Computed values

We ran PET-OMAD-S (machine-learned potential) on Ag$_4$SnSb [P4/mmm, no. 123] and found that its elastic stiffness c11 is 76.08 GPa, its elastic stiffness c12 is 86.55 GPa, its elastic stiffness c13 is 73.33 GPa, its elastic stiffness c33 is 141.1 GPa and its elastic stiffness c44 is 24.47 GPa.
We ran HSE06 on Nb3Mo13 [Pm-3m] (remark: doubtful) and found that its average DOS within approximately ±0.4 eV of the Fermi level is 0.359 states/eV per atom.
When Ir4Ag2Rh [Cmcm] is calculated with LDA (remark: doubtful: it includes the strain energy of another functional's geometry), the ΔE$_f$ is 0.28 eV per atom.
When a substitutional iodine impurity at the tellurium site in ordered YTe$_{0.5}$S$_{0.5}$ [R3m, no. 160] (1/13 substitution) is calculated with HSE06 (remark: doubtful: it includes the strain energy of another functional's geometry), the energy of substitution is 1.47 eV.
Experimentally, GeSe (orthorhombic (GeS-type, Pnma)) has an ionisation energy of 5.47 eV (photoemission). We ran rVV10 on a freestanding sheet of GeSe [R$\bar{3}$m, no. 166] (2 layers thick) and found that its ionization potential is 5.06 eV.
When a (010) slab of ordered GaP$_{0.5}$As$_{0.5}$ (thickness ≈ 14 Å, indexed as {11-20} in the underlying hexagonal cell, Sb substituted for the outermost As) is calculated with LDA, the EA is 4.41 eV.
When the (100) facet of Cs2IrCl4Br2 [I4/mmm] (3.7 Å thick) is calculated with HSE12 (remark: doubtful: the cells may be in different spin or electronic states, so their differences needn't come from the stated change), the calculated band gap is 1.96 eV.
When a (11$\bar{2}$0)-oriented NbWSi$_2$C$_4$ surface [P3m1, no. 156] (6.3-Å-thick slab) is calculated with r2SCAN+SOC, the average DOS within approximately ±0.2 eV of the Fermi level is 0.173 states/eV per atom.